{"compound": "RuMnCl6", "system": "two-dimensional structure", "method": "GGA-PBEsol", "remark": "doubtful", "highest spin moment of any atom [μB]": 3.524}
{"compound": "YAlN2", "space_group": "R-3m", "method": "GGA-PBE", "harmonic mean of the directional hole effective masses [m0]": 0.443, "polycrystalline shear modulus in the Voigt-Reuss-Hill approximation [GPa]": 87.39, "modulus of elasticity (Hill average) [GPa]": 226.7, "elastic modulus C11 [GPa]": 328.2, "elastic modulus C12 [GPa]": 133.4}
{"compound": "tetragonal SnO", "system": "under biaxial strain of +2.4% in the (001) plane", "method": "rev-vdW-DF2", "total energy per atom referenced to zero strain [meV per atom]": 9.548, "half-trace of the in-plane stress tensor (compression negative) [GPa]": 3.604}
{"compound": "CuAu-ordered Ga2PAs", "method": "GGA-PBE", "lowest ω_opt(Γ) (< 0 if imaginary) [cm-1]": 86.06}
{"compound": "MgZn2S3", "space_group": "P3m1", "system": "+3% biaxial strain in the (0001) plane, other dimensions held", "method": "DFT-LDA", "average nearest-neighbor distance ⟨dNN⟩ [Å]": 2.341, "shortest center-to-vertex distance in the Zn coordination polyhedron [Å]": 2.314, "distance from Zn to its farthest first-shell neighbor [Å]": 2.371}
{"compound": "GdFe2Ge2", "space_group": "I4/mmm", "method": "GGA-PBE", "density of states within about 0.2 eV of the Fermi energy [states/eV per atom]": 1.003, "near-EF spin polarization [%]": -52.28, "highest spin moment of any atom [μB]": 6.790}
{"compound": "Hf3Ge2SiN8", "space_group": "Pm", "method": "GGA-PBEsol", "mean atomic volume [Å^3/atom]": 14.0}
{"compound": "SbAsN2", "system": "two-dimensional structure, biaxial strain ε∥ = +1.5%", "method": "revPBE", "ionization potential (IP) [eV]": 4.68}
{"compound": "RuCoNiSi6", "space_group": "I4mm", "method": "r²SCAN", "density of states within about 0.2 eV of the Fermi energy [states/eV per atom]": 0.329}
{"compound": "Fe2Ge3", "space_group": "P-4c2", "system": "in the Ru2Ge3 lattice", "method": "DFT-LDA", "highest spin moment of any atom [μB]": 0.174}
{"compound": "WC-type TaN", "method": "LAK", "density of states within about 0.2 eV of the Fermi energy [states/eV per atom]": 0.023}
{"compound": "Ba2TiSnO6", "space_group": "Fm-3m", "system": "(001) in-plane biaxial strain of +1.6%, no out-of-plane cell relaxation", "method": "GGA-PBEsol", "lowest ω_opt(Γ) (< 0 if imaginary) [cm-1]": 108.7, "average ε∞": 5.386, "static refractive index n(0) averaged over directions": 2.321, "birefringence Δn (ne − no)": 0.001}
{"compound": "HfZrVN3", "space_group": "P3m1", "system": "(0001) in-plane biaxial strain of -2.4%, no out-of-plane cell relaxation", "method": "GGA-PBEsol", "remark": "doubtful", "density of states within about 0.2 eV of the Fermi energy [states/eV per atom]": 0.451, "total energy per atom referenced to zero strain [meV per atom]": 25.97, "half-trace of the in-plane stress tensor (compression negative) [GPa]": -17.18}
{"compound": "KHgAs3O6", "space_group": "R3", "method": "GGA-PBEsol", "mean atomic volume [Å^3/atom]": 19.3}
{"compound": "ZrTi2GeO8", "space_group": "P2", "system": "-1.5% uniaxial strain along [010]", "method": "GGA-PBE", "distance from Zr to its farthest first-shell neighbor [Å]": 2.139, "⟨ε⊥⟩ [%]": 0.597}
{"compound": "Sr2SnS4", "space_group": "Ama2", "system": "under biaxial strain of -2.4% in the (010) plane", "method": "mBJ", "remark": "doubtful", "harmonic mean of the directional hole effective masses [m0]": 0.974}
{"compound": "NbW3Te8", "space_group": "Pm", "method": "rev-vdW-DF2", "density of states within about 0.4 eV of the Fermi energy [states/eV per atom]": 0.352}
{"compound": "BaSrTi2O6", "space_group": "P4/mmm", "system": "under biaxial strain of -1.5% in the (001) plane", "method": "GGA-PBEsol", "computed Eg (direct) [eV]": 1.863, "experimental value": "BaSrTi2O6 (alloy, Pm-3m): smallest direct gap = 3.96 eV (film, optical transmittance)"}
{"compound": "ScAgC2", "space_group": "P4/nmm", "method": "PET-MAD-S 1.6 (machine-learned potential)", "remark": "without LO-TO splitting", "highest optical phonon frequency at Γ [cm-1]": 1504}
{"compound": "wurtzite CdTe", "space_group": "P6_3mc", "system": "wurtzite input cell", "method": "GGA-PBEsol", "E_form [eV per atom]": -0.38, "experimental value": "CdTe (F-43m): formation enthalpy = -101 kJ/mol (at 298 K, by metal solution calorimetry)"}
{"compound": "AlAs", "space_group": "Pa-3", "method": "GFN1-xTB (tight binding)", "polycrystalline shear modulus in the Voigt-Reuss-Hill approximation [GPa]": 35.28, "modulus of elasticity (Hill average) [GPa]": 90.00, "elastic modulus C11 [GPa]": 115.2, "elastic modulus C12 [GPa]": 42.66, "elastic modulus C44 [GPa]": 34.63, "VRH Poisson's ratio": 0.276, "experimental value": "AlAs (F-43m): shear modulus = 42.4 GPa, Young's modulus = 116 GPa; AlAs (zincblende, F-43m): Poisson's ratio = 0.3"}
{"compound": "MgHgZn2S4", "space_group": "P3m1", "system": "ordered P3m1 structure with 30% unlike-atom pairs", "method": "GGA-PBE", "E_form [eV per atom]": -0.77}
{"compound": "Y2Sc5InN8", "space_group": "C222", "method": "SCAN", "electron effective mass m* [m0]": 0.30}
{"compound": "HfSn3Se8", "space_group": "I-42m", "system": "under biaxial strain of +1.5% in the (001) plane", "method": "GGA-PBEsol", "density of states within about 0.4 eV of the Fermi energy [states/eV per atom]": 0.323, "total energy per atom referenced to zero strain [meV per atom]": 4.264, "half-trace of the in-plane stress tensor (compression negative) [GPa]": 1.792}
{"compound": "Pb2ZrNbO6", "space_group": "P4/mmm", "method": "MACE-MPA-0 (machine-learned potential)", "mean atomic volume [Å^3/atom]": 14.4}
{"compound": "Ba3Sr2V4O15", "space_group": "P-3m1", "method": "PBE+U", "computed band gap on the k-point mesh, which may exceed the true gap (0 if below 0.1 eV) [eV]": 1.53}
{"compound": "InTe", "space_group": "R3m", "method": "r2SCAN+rVV10", "lowest ω_opt(Γ) (< 0 if imaginary) [cm-1]": 34.43}
{"compound": "TiTaNb4N6", "space_group": "P3m1", "system": "+2.25% shear deformation between [0001] and [1-100]", "method": "rev-vdW-DF2", "computed band gap [eV]": 0.00}
{"compound": "CrWB2", "space_group": "Amm2", "method": "DFT-LDA", "a-axis length [Å]": 2.974, "lattice constant b [Å]": 3.029, "unit cell dimension c [Å]": 8.111, "mass density [g/cm3]": 11.70, "average nearest-neighbor distance ⟨dNN⟩ [Å]": 2.009, "shortest center-to-vertex distance in the B coordination polyhedron [Å]": 1.789}
{"compound": "Li2Fe3B2", "space_group": "Pbam", "method": "GGA-PBE", "highest spin moment of any atom [μB]": 1.310}
{"compound": "MnFe2CoNi8", "space_group": "C2/m", "method": "MEAM (force field)", "lowest ω_opt(Γ) (< 0 if imaginary) [cm-1]": 131.8}
{"compound": "CSi7", "space_group": "P-4m2", "method": "SevenNet-0 (machine-learned potential)", "compression modulus [GPa]": 99}